PBE+U predicts that the bismuth titanium aluminum oxide Bi2TiAlO6 in P4/mmm (under an applied pressure of 9 GPa) has a volume of 11.3 Å³/atom.
PBE+D3(BJ) gives NbMoS3Se in P3m1 a volume of 18.5 Å³/atom.
PBE predicts that SnO2 in P3121 has a volume of 18.3 Å³/atom. Experimentally, SnO2 (P42/mnm) has a volume of 11.97 Å³/atom (diffraction).
PBE predicts that TiAg3 intermetallic in Pm-3m has a volume of 18.0 Å³/atom.
GFN1-xTB (tight binding) predicts that Sn2GeSi in Pmm2 (+1% isotropic strain within the (001) plane) has a volume of 27.8 Å³/atom.
PBEsol predicts that rock-salt BaTe has a volume of 41.8 Å³/atom. In the lab, it shows a volume of 42.62 Å³/atom (diffraction).
MACE-MPA-0 (machine-learned potential) gives In6Sn intermetallic in C2/m (-0.75% isotropic strain within the (001) plane) (remark: doubtful: it relaxed to a cell whose proportions differ from the given one's by over 8%) a volume of 27.2 Å³/atom.
r²SCAN predicts that Ag2F3 in R-3c has a volume of 15.2 Å³/atom.
GFN1-xTB (tight binding) gives 2H-SiC in P63mc (-0.75% biaxial strain in the (0001) plane) a volume of 11.2 Å³/atom. When unstrained SiC (P63mc) is measured, the volume is 10.34 Å³/atom (diffraction).
r²SCAN predicts that 10H-ZnS has a volume of 19.6 Å³/atom. Experiment gives ZnS (P63mc) a volume of 19.76 Å³/atom (10-layer polytype, diffraction).
PBEsol gives Ti4CN3 in Pm-3m (uniaxial strain ε = +1% along [110]) a volume of 9.5 Å³/atom.
PET-OMat-S (machine-learned potential) predicts that CoNiGeSi in P2_1 has a volume of 12.0 Å³/atom.